DFT results

ordered W0.5Mo0.5PAs (space group No. 8), (010) plane strained biaxially by +1.5% by PET-OMat-S (machine-learned potential) => cell volume per atom 16 A^3/atom
Pb4SnS3Se2 (space group No. 139), +2% [110] uniaxial strain by N12 => cell volume per atom 27 A^3/atom
ScAgSe2 (space group No. 164) by DFT (r2SCAN) => cell volume per atom 22 A^3/atom
ScBN2 (space group No. 12), -1% [100] uniaxial strain by PET-OMat-S (machine-learned potential) => cell volume per atom 9 A^3/atom
polar orthorhombic HfO2 (space group No. 29), -2.25% [001] uniaxial strain by DFT (r2SCAN) => cell volume per atom 11 A^3/atom [lab value: unstrained HfO2 (P21/c): volume = 11.53 Å³/atom (diffraction)]
ordered In0.25Al0.75P (space group No. 38) by hybrid DFT (HSE06) => cell volume per atom 22 A^3/atom
Ca3Ta2O3Se4 (space group No. 173) by DFT (r2SCAN) => cell volume per atom 20 A^3/atom
NpMn2Ge2 (space group No. 139) by DFT (LDA) (remark: not the ground state) => cell volume per atom 15 A^3/atom
Hf3Pd2Ni2P4 (space group No. 6) by DFT (PBEsol) => cell volume per atom 15 A^3/atom
ordered Hf0.5Zr0.5O2 (space group No. 6) by DFT (PBEsol) => cell volume per atom 11 A^3/atom
C6H6In2F2O4 (space group No. 2), 0.5 GPa by r²SCAN+D3(BJ)-ATM => cell volume per atom 10 A^3/atom
InTaO4 (space group No. 30) by DFT (PBEsol) => cell volume per atom 12 A^3/atom [lab value: InTaO4 (P2/c): volume = 11.98 Å³/atom (diffraction)]
VFe3 (space group Pm-3n) by PET-OMat-S (machine-learned potential) => cell volume per atom 12 A^3/atom
C4H6N4O4 (space group R-3), at 2 GPa by HSE06+D3(BJ) => cell volume per atom 8 A^3/atom [lab value: C4H6N4O4 (R-3) at ambient pressure: volume = 9.41 Å³/atom (293 K, diffraction)]
Nd2CoO4 (space group No. 139) by SevenNet-0 (machine-learned potential) => cell volume per atom 14 A^3/atom
Cd3Zn2Te5 (space group Cm) by bond-order (force field) => cell volume per atom 31 A^3/atom
C2H12N12O4 (space group No. 15), 2 GPa by PET-MAD-S 1.6+D3(BJ) (machine-learned potential) => cell volume per atom 8 A^3/atom [lab value: C2H12N12O4 (C2/c) at ambient pressure: volume = 9.21 Å³/atom (173 K, diffraction)]
half-Heusler ErNiSb (space group F-43m) by N12 => cell volume per atom 21 A^3/atom [lab value: volume = 20.55 Å³/atom (diffraction)]
InGaAlAs3 (space group I4mm) by DFT (r2SCAN) => cell volume per atom 22 A^3/atom
NiVSb2 (space group P63/mmc) by DFT (PBEsol) => cell volume per atom 18 A^3/atom
MgScIr4 (space group No. 216), +0.5% [111] uniaxial strain by DFT (PBEsol) => cell volume per atom 16 A^3/atom
ordered Cd0.125Hg0.875S0.625Se0.375 (space group No. 156) by DFT (PBEsol) => cell volume per atom 27 A^3/atom
Mg2V2O7 (space group No. 12) by optB88-vdW => cell volume per atom 12 A^3/atom [lab value: Mg2V2O7 (P-1): volume = 12.13 Å³/atom (diffraction)]
Pb6SnSSe6 (space group No. 160) by MACE-MPA-0 (machine-learned potential) => cell volume per atom 29 A^3/atom
Ag6Si2O7 (space group P2/c), +3% uniaxial strain along [010] by PET-MAD-S 1.6 (machine-learned potential) => cell volume per atom 14 A^3/atom [lab value: unstrained Ag6Si2O7 (P2/c): volume = 13.57 Å³/atom (diffraction)]
CoCuAl2 (space group I4/mmm) by WC => cell volume per atom 12 A^3/atom
CaLa2Zn6 (space group No. 191) by SG4 => cell volume per atom 21 A^3/atom
CaNi2As2 (space group No. 129) by DFT (PBEsol) => cell volume per atom 16 A^3/atom
Sc3Pd4Zn2 (space group No. 12) by HISS+SOC => cell volume per atom 17 A^3/atom
MgBe3Se4 (space group No. 215), (001) plane strained biaxially by -3% by DFT (PBEsol) => cell volume per atom 19 A^3/atom
hcp Cu (space group No. 194), (0001) plane strained biaxially by +4.5% by GFN1-xTB (tight binding) => cell volume per atom 15 A^3/atom [lab value: unstrained Cu (Fm-3m): volume = 11.83 Å³/atom (diffraction)]
LiClF (space group No. 139) by DFT (PBEsol) => cell volume per atom 14 A^3/atom